Computed values

ThSi2-type barium digermanide, (110)-oriented surface, 8.4 Å thick by PBE (remark: doubtful: it includes the strain energy of another functional's geometry) → surface formation energy 0.54 J/m^2
strontianite (SrCO3) in Pnma, (010) surface, 10.3 Å film by PBE+D3 → surface formation energy 1.00 J/m^2
Al₂GaPAs₂ in Imm2, No. 44 by r2SCAN (remark: doubtful: it includes the strain energy of another functional's geometry) → Ga₃PAs₂–Al₃PAs₂ mixing energy (Imm2 endmembers as reference) 6.746 meV atom⁻¹
Pb in Fm-3m by SCAN (remark: doubtful) → density of states within about 0.4 eV of the Fermi energy 0.481 states/eV per atom
NbS₂Cl₂ in C2/m, No. 12, neutral Nb self-interstitial (Nbᵢ), 30-atom host supercell by PBE+D3(BJ) → net spin magnetization integrated over the cell 0.999 μB, largest single-site spin moment (m_max) 0.651 μB
TaWS₂Se₂ in P-6m2, No. 187, neutral Se self-interstitial (Seᵢ), 24-atom cell, μi = μi(pure element) by MACE-MPA-0 (machine-learned potential) (remark: doubtful: it includes the strain energy of another functional's geometry) → ΔEf 3.41 eV
Mg3CdO4 in P-43m by PBEsol → volumetric mass density 4.012 g/cm^3, average nearest-neighbour interatomic distance 2.012 angstrom, lattice parameter a 4.690 angstrom, avg. distance from Cd to its 4 NNs 2.167 angstrom, avg. distance from Mg to its 4 NNs 1.990 angstrom
Cd5S4Se in Imm2 by Stillinger-Weber (force field) → cell volume per atom 25.4 Å³ per atom
HgTe in F-43m by PBEsol+D3(BJ)-ATM (remark: doubtful: the k-mesh, or the interpolation on it, may be too coarse) → polycrystalline shear modulus in the Voigt-Reuss-Hill approximation 12.42 GPa, E_VRH 34.25 GPa, elastic modulus C11 55.93 GPa, elastic modulus C12 42.91 GPa, elastic modulus C44 19.10 GPa, ν_VRH 0.379; vs experimental value: shear modulus 14.7 GPa, Young's modulus 39.4 GPa (290 K, Hill average from single-crystal stiffnesses), C11 54.8 GPa (zincblende, 290 K), C12 36.6 GPa (zinc blende, 300 K), C44 22.6 GPa, Poisson's ratio 0.344 (isotropic average of measured elastic constants)
Nb3Ga2 in P4/mbm by PET-OMat-S (machine-learned potential) → cell volume per atom 17.1 Å³ per atom; vs experimental value: volume 16.77 Å³/atom (diffraction)
Cd4S3Te in R-3m, (11-20) surface, 9.7 Å film by PBEsol → WF 4.86 eV
hexagonal lanthanum sesquioxide, N substituting for O (NO) (6-fold site), doped at 1 in 18, biaxially strained by +1.5% in the (0001) plane by HSE06 → computed energy separation between the highest filled and lowest empty states 2.070 eV, net spin magnetization integrated over the cell 1 μB, largest single-site spin moment (m_max) 0.559 μB
ZrTiN2 in P-6m2, (11-20) surface, 4.6 Å film by r2SCAN → average nearest-neighbour interatomic distance 2.020 angstrom, slab thickness d between the centres of the outermost atoms 3.037 angstrom, shortest nearest-neighbor distance 1.928 angstrom
CoCuSn in P6₃/mmc, No. 194, (11-20)-oriented surface, 4.2 Å thick by PBEsol → computed bandgap 0.00 eV
IrSbS in Pmn21, (100) surface, 5.8 Å film by HSE06 (remark: doubtful: the step to a band edge, which was taken from another method's bands, may not hold here) → computed bandgap 0.00 eV
WC-type molybdenum mononitride, (11-20)-oriented surface, 7.2 Å thick by PBE → WF 4.31 eV; vs experimental value: MoN (phase not stated): work function 5.33 eV (capacitor top electrode material)
PtAu₃Ag in P1, No. 1 by PET-OMat-S (machine-learned potential) → cell volume per atom 17.3 Å³ per atom
SiGe in Cm, neutral Si vacancy (site 4 of 5), 30-atom cell, Ge-rich by MACE-MPA-0 (machine-learned potential) → ΔEf 2.04 eV
ordered LiFeP₀.₅As₀.₅ in P4mm, No. 99, Se substituting for P (SeP), substituted fraction x = 1/4 by PBE → lattice parameter a 3.760 angstrom, cell parameter along the c axis 5.990 angstrom, ⟨d⟩ from the doped site to its 4 NNs 2.319 angstrom, change in cell volume per atom 1.139 %
BiScSTe₂ in R3m, No. 160, 2D sheet, 2-layer stack by HSE06 (remark: doubtful) → valence band maximum below the vacuum level 6.17 eV
ZrSSe in P3m1, No. 156, neutral S on the Se site (SSe), 27-atom cell, μi = μi(pure element) by PBE+D3(BJ) → ΔEf -0.49 eV
niobium diantimonide (NbSb₂) in C2/m, No. 12 by PET-OMAD-S (machine-learned potential) → formation energy -0.33 eV atom⁻¹
Be4Te3Se in P-43m by PBE+D3(BJ) → conduction-band effective mass 0.37 mₑ
PdAsSe, (110) film, about 9 Å thick, with Te for the outermost Se by HSE06 (remark: doubtful: this k-mesh is coarse for a metal) → WF 4.95 eV
ordered MgS₀.₂₅Se₀.₇₅ in P-6m2, No. 187, (11-20)-oriented surface, 8.9 Å thick by HSE06@PBE → computed bandgap 3.16 eV
fluorite-type cobalt disilicide in Fm-3m, No. 225, neutral Si on the Co site (SiCo), 24-atom host supercell by PW91 → density of states within about 0.4 eV of the Fermi energy 0.266 states/eV per atom
thenardite (Na2SO4) in Fddd, N substituting for O, 1 in 16 by PW91 → net spin magnetization integrated over the cell 1 μB, largest single-site spin moment (m_max) 0.501 μB
InGaSe2 in C2/m, sheet, 1 layer by PET-OMat-S+D3(BJ) (machine-learned potential) → cleavage energy 0.37 J/m^2
ZnGeSb2 in P-4m2, sheet, 1 layer by vdW-DF-cx (remark: doubtful: it includes the strain energy of another functional's geometry) → formation energy 0.37 eV atom⁻¹
BiAsF₁₀ in P4/m, No. 83 by PBE+D3 (remark: doubtful: it includes the strain energy of another functional's geometry) → BiF₅–AsF₅ mixing energy (I4/m endmembers as reference) 30.93 meV atom⁻¹
BiSbTe₃ in R-3m, No. 166, 2D sheet, 2-layer stack by PET-OMat-S+D3(BJ) (machine-learned potential) → cleavage energy 0.42 J/m^2
ordered Ge₀.₆₂₅Si₀.₃₇₅ in R3m, No. 160, B substituting for Si (BSi) (site 1 of 3), substituted fraction x = 1/12 by PBEsol → substitution energy E_sub 0.94 eV